| formula | space group | case | observed | method | remark | result |
|---|---|---|---|---|---|---|
| HgCu<sub>2</sub>GeS<sub>2</sub>Se<sub>2</sub> | Fmm2, No. 42 | - | - | LDA | doubtful: the gap is so narrow that the bands may be crossed or inverted | theoretical lowest direct bandgap 0.071 eV |
| Pt<sub>2</sub>VS<sub>6</sub> | C2/m, No. 12 | - | - | rVV10 | - | V/N 19.9 Å3/atom |
| YHBrI | P63mc | +1% uniaxial strain along [0001] | - | HSE06+D3 | - | average lateral strain -0.031 % |
| 3R-AlCuO<sub>2</sub> | - | -3% biaxial strain in the (11-20) plane | - | PBEsol | - | energy relative to the unstrained structure 29.67 meV atom⁻¹; mean in-plane stress σ<sub>∥</sub> (positive = tensile) -16.33 GPa |
| ZnSc4C2S | P-6m2 | - | - | PBEsol | - | formation enthalpy -0.88 eV atom⁻¹ |
| FeCu2In4 | I4/mmm | - | - | PBEsol | not the ground state | formation enthalpy 0.11 eV atom⁻¹ |
| MgYZn2 | Fm-3m | - | - | PBEsol | - | V/N 19.1 Å3/atom |
| w-BN | P6<sub>3</sub>mc, No. 186 | -0.5% biaxial strain in the (11-20) plane | - | PET-OMat-S (machine-learned potential) | - | energy relative to the unstrained structure 0.869 meV atom⁻¹; mean in-plane stress σ<sub>∥</sub> (positive = tensile) -4.875 GPa |
| BiInRb<sub>2</sub>I<sub>6</sub> | R3, No. 146 | at 1 GPa | - | PBEsol | - | lowest zone-centre optic mode frequency (negative when imaginary) 18.33 cm⁻¹ |
| ordered Ga<sub>0.5</sub>Al<sub>0.5</sub>Sb | Pmc2<sub>1</sub>, No. 26 | - | - | MS1 | - | harmonic average of the effective mass of holes over crystal directions 0.140 m₀ |
| ordered Fe<sub>4</sub>CoSn<sub>0.5</sub>Si<sub>0.5</sub> | I4/mmm, No. 139 | - | - | PBEsol | - | density of states within about 0.4 eV of the Fermi energy 0.832 states/eV per atom; spin polarization near the Fermi level 0.15 %; isotropic shear modulus μ (Hill approximation) 88.95 GPa; modulus of elasticity (Hill average) 234.4 GPa; second-order elastic constant C<sub>11</sub> 344.9 GPa; second-order elastic constant C<sub>12</sub> 105.9 GPa |
| BiCu<sub>2</sub>CsCl<sub>6</sub> | R-3, No. 148 | - | - | RS-DDH | - | theoretical VBM–CBM gap 4.59 eV |
| SnCdZnMgSe<sub>4</sub> | I-4, No. 82 | - | - | PBEsol | - | V/N 28.1 Å3/atom |
| stannite ZnCu<sub>2</sub>SiS<sub>4</sub> | I-42m, No. 121 | - | ZnCu2SiS4 (Pmn21): volume = 18.26 Å³/atom (296 K, diffraction) | vdW-DF2 | - | V/N 19.9 Å3/atom |
| Co<sub>5</sub>Cr | P-62m, No. 189 | on the lattice of CrIr5 | - | r2SCAN | doubtful: this method may have relaxed the cell to another structure than the given one; without LO-TO splitting | ω<sub>max</sub>(Γ) 311 cm⁻¹ |
| TiZr<sub>2</sub>In | P4/mmm, No. 123 | - | - | WC | - | density of states within about 0.2 eV of the Fermi energy 0.972 states/eV per atom; Fermi-surface average of v<sub>F</sub> 2.897 10⁵ m/s |
| ordered SrZn<sub>1.5</sub>Cd<sub>0.5</sub>O<sub>3</sub> | C2, No. 5 | - | - | r2SCAN+D3(BJ) | - | average electron effective mass 0.28 m₀ |
| InZnTi<sub>4</sub>N<sub>2</sub> | P-6m2, No. 187 | -2% uniaxial strain along [1-100] | - | r2SCAN | - | lowest zone-centre optic mode frequency (negative when imaginary) 78.34 cm⁻¹ |
| Ba3SrZn2As2Sb2 | Pm | - | - | HSE06 | - | theoretical lowest direct bandgap 1.014 eV |
| Na2LiN9 | C2/m | - | - | PBEsol | - | static ε<sub>r</sub> 7.5 |
| Y2AgSn | Fm-3m | - | - | vdW-DF-cx | - | bulk modulus 75 GPa |
| ordered Ti<sub>0.5</sub>Zr<sub>0.5</sub>Cu | P4mm, No. 99 | - | - | r2SCAN+SOC | - | V/N 15.7 Å3/atom |
| Zn4CdS2Te3 | Cm | - | - | Stillinger-Weber (force field) | - | bulk modulus 70 GPa |
| Mg<sub>2</sub>SiO<sub>4</sub> | Cmc2<sub>1</sub>, No. 36 | +2.4% biaxial strain in the (001) plane | unstrained Mg2SiO4 (Pnma): volume = 10.33 Å³/atom (298 K, diffraction) | r2SCAN | - | V/N 9.0 Å3/atom |
| CoLi<sub>4</sub> | I4/m, No. 87 | - | - | BEEF-vdW | - | total magnetic moment per atom 0.27 μB per atom |
| Hf2ZrTe3H6 | Cm | - | - | r2SCAN | - | theoretical lowest direct bandgap 0.992 eV |
| Hf<sub>3</sub>CdN<sub>4</sub> | Pm-3m, No. 221 | - | - | r2SCAN | - | formation enthalpy -1.42 eV atom⁻¹ |
| Ag<sub>3</sub>LaSi | I4mm, No. 107 | - | - | r2SCAN+SOC | - | V/N 21.2 Å3/atom |
| ordered Mg<sub>0.5</sub>Cd<sub>0.5</sub>Te | P4/mmm, No. 123 | - | - | vdW-DF3-opt2 | - | lowest zone-centre optic mode frequency (negative when imaginary) 38.61 cm⁻¹ |
| NaSnAs | P3m1 | - | - | PBEsol | - | second-order elastic constant C<sub>13</sub> 13.79 GPa; second-order elastic constant C<sub>33</sub> 38.87 GPa; second-order elastic constant C<sub>44</sub> 9.98 GPa; Poisson's ratio ν<sub>H</sub> in the Hill approximation 0.266; longitudinal wave speed c<sub>L</sub> in a polycrystal 3.390 km/s; transverse sound velocity v<sub>t</sub> of the polycrystalline aggregate 1.915 km/s |
| Cd2Hg3Te5 | I-4m2 | - | - | r2SCAN0 | - | theoretical lowest direct bandgap 1.066 eV |
| TaSe<sub>2</sub> | P6<sub>3</sub>/mmc, No. 194 | - | - | rev-vdW-DF2 | - | density of states within about 0.2 eV of the Fermi energy 0.528 states/eV per atom |